formula	space group	system	method	remark	result	measured
TlCrF6	R-3	-	SOGGA11-X	-	magnetic moment 0.38 μB per atom	-
monoclinic sulfur trioxide (SO₃)	P2₁/c	biaxial ε∥ = +3%, (001) plane	SCAN	-	onset of strong absorption (10 per μm) 6.889 eV; reflectance at 589 nm 6.516 %; refractive index at 589 nm 1.685; extinction coefficient at 589 nm 0.000; refractive index at 193 nm 2.057; extinction coefficient at 193 nm 0.009	-
orthorhombic PtFeRuV	Pmmm	-	PBEsol+SOC	doubtful	density of states within about 0.2 eV of the Fermi level 0.893 states/eV per atom; largest spin moment on one atom 2.304 μB; largest orbital moment on one atom, in size 0.052 μB	-
orthorhombic PdNiY₂As₂	Pmc2₁	+0.8% [010] uniaxial strain	DFT (PBEsol)	-	density of states within about 0.4 eV of the Fermi level 0.372 states/eV per atom; energy relative to the unstrained cell 0.338 meV/atom; uniaxial stress, positive in tension 0.977 GPa	-
orthorhombic In₂NiIr₂Nb₃Mg	Amm2	-	rVV10	doubtful: it includes the strain energy of another functional's geometry	formation energy -0.21 eV per atom	-
tetragonal Co₂RhFe	P4/mmm	-	v2-sregTM	-	density of states within about 0.2 eV of the Fermi level 0.907 states/eV per atom; mean Fermi velocity 3.597 10⁵ m/s; spin polarisation near the Fermi level -43.47 %; largest spin moment on one atom 2.859 μB	-
A15 RhCr₃	Pm3̄n	-	optB88-vdW	-	density of states within about 0.2 eV of the Fermi level 1.671 states/eV per atom	-
Sc3As4	I-43d	-	r2SCAN meta-GGA	-	calculated band gap 0.00 eV	-
β-BBO (BBO)	-	-	r2SCAN meta-GGA	-	lattice constant a 12.57 Å; lattice constant c 12.71 Å; density 3.834 g/cm³; mean distance to the nearest neighbour 1.530 Å; shortest distance from O to its first shell of neighbours 1.318 Å; longest distance from O to its first shell of neighbours 1.415 Å	a = 12.587, c = 12.709 Å (123 K, diffraction), density = 3.85 g/cm³ (β, calculated from X-ray cell, X-ray diffraction)
InAl3P4	I4/mmm	-	CHGNet 0.3.0 (machine-learned potential)	-	volume 17.7 Å³ per atom	-
C10H10F4N2Pt	C2/m	-	rVV10	-	density 2.746 g/cm³; mean distance to the nearest neighbour 1.261 Å; lattice constant a 10.33 Å; lattice constant b 10.06 Å; lattice constant c 6.103 Å; β of the conventional cell 125.0 °	-
rhombohedral Ti₃Y₄O₁₂	R3̄	-	DFT (PBEsol)	-	hole mass (harmonic mean over directions) 0.989 m_e	-
rhombohedral InScTe₂	R3̄m	-	HSE06 hybrid DFT	-	formation energy -1.01 eV per atom	-
tetragonal ordered In₀.₅Ga₀.₅Sb	P4̄m2	-	HSE06 hybrid DFT	-	density of states within about 0.2 eV of the Fermi level 0.304 states/eV per atom; mean Fermi velocity 14.51 10⁵ m/s	-
monoclinic AlCu₂AuMg₄	C2/m	under +1.5% shear between [100] and [010]	DFT (PBEsol)	-	calculated band gap 0.00 eV	-
La2GaO2	I4/mmm	-	MACE-MPA-0 (machine-learned potential)	-	shear modulus (Hill average) 23.85 GPa; Young's modulus (Hill average) 61.55 GPa; elastic constant C11 114.8 GPa; elastic constant C12 21.88 GPa; elastic constant C13 32.68 GPa; elastic constant C33 55.81 GPa	-
baddeleyite titanium dioxide	-	+3% [010] uniaxial strain	mBEEF	-	hole mass (harmonic mean over directions) 1.061 m_e	unstrained TiO2 (anatase, I41/amd): hole mass = 0.8 m_e (298 K)
Ba2SrFeO6	Fm-3m	-	DFT (PBEsol)	-	formation energy -2.18 eV per atom	-
tetragonal Co₂NiGe₂	P4/mbm	at 5 GPa	PET-OMat-S (machine-learned potential)	-	volume 12.0 Å³ per atom	-
tetragonal Ag₄MgP₂	P4₂/mnm	-	r2SCAN meta-GGA	-	calculated band gap 0.00 eV	-
orthorhombic Bi₂SnBa₂	Immm	-	r2SCAN meta-GGA	-	volume 38.4 Å³ per atom	-
orthorhombic yttrium tantalate (YTaO₄)	Cmc2₁	-	r2SCAN meta-GGA	-	bulk modulus 120 GPa	-
tetragonal GaPtHf₄	I422	-	rSCAN	-	density of states within about 0.2 eV of the Fermi level 0.945 states/eV per atom	-
orthorhombic ordered Al₀.₅Ga₀.₅	Cmcm	-	DFT (PBEsol)	-	density 4.462 g/cm³; mean distance to the nearest neighbour 2.694 Å; lattice constant a 5.455 Å; lattice constant b 5.402 Å; lattice constant c 4.884 Å; mean distance from the Ga site to its 5 nearest neighbours 2.723 Å	-